In the lab, unstrained BaCu2O2 (I41/amd) shows a volume of 16.48 Å³/atom (diffraction).
Q: What does SevenNet-0 (machine-learned potential) give for BaCu₂O₂ [I4₁/amd] (+2% [100] uniaxial strain)?
A: The volume is 17.1 Å^3/atom.